[DFT-PBE] Al2 Ge1 O7 Si1 [Cm, monoclinic]: average volume per atom = 10.8 Å³/atom
[DFT (LDA)] Heusler Co2FeGe [Fm-3m], (110) surface, 8.0 Å film: E_vac − EF = 4.86 eV
[PET-OMat-S (machine-learned potential)] In3 S1 Se3 Zn1 [Pm-3m, cubic]: average volume per atom = 23.6 Å³/atom
[DFT-PBEsol] TiGeO4 [I41/a], (001) surface, 5.1 Å film: theoretical lowest direct bandgap = 2.879 eV
[rSCAN] rock-salt LuBi (remark: doubtful: it includes the strain energy of another functional's geometry): formation energy from the elements = -0.92 eV per atom
[DFT-PBEsol] AlB2-type HfB2 [P6/mmm]: average volume per atom = 9.7 Å³/atom [experiment: volume 9.90 Å³/atom (diffraction)]
[EAM (force field)] Co1 Cu1 Ni2 (110) [Pmm2, orthorhombic], 8.0 Å thick layer: E_surf = 1.73 J m-2
[DFT-PBE] Cd1 Pb1 Te2 (11-20) [R-3m, rhombohedral], 11.2 Å thick layer: average distance from each atom to its closest neighbor = 2.978 Å, film thickness measured between the outermost atomic centers = 9.112 Å, shortest interatomic distance = 2.891 Å
[PET-MAD-S 1.6 (machine-learned potential)] Ag2 Al1 F5 [P4/mmm, tetragonal] (remark: doubtful: the cell is unstable against strain in DFT): elastic stiffness c11 = 81.76 GPa, elastic stiffness c12 = 4.84 GPa, elastic stiffness c13 = 35.86 GPa, elastic stiffness c33 = 167.3 GPa, elastic stiffness c44 = -3.10 GPa
[LAK] ordered In0.4Ga0.6P0.4As0.6 [Cm, monoclinic]: reciprocal of the direction-averaged inverse hole effective mass = 0.194 m_e
[r²SCAN+rVV10] WMoSe4 [Pmmn], sheet, 1 layer: E_vac − E_CBM = 3.82 eV
[DFT-r2SCAN] Al1 Mo1 W2 [Imm2, orthorhombic]: ρ = 13.12 g/cm3, average distance from each atom to its closest neighbor = 2.671 Å, lattice parameter a = 3.189 Å, b lattice parameter = 4.436 Å, lattice constant c = 8.779 Å, average distance d_avg from Mo to the 8 nearest atoms = 2.722 Å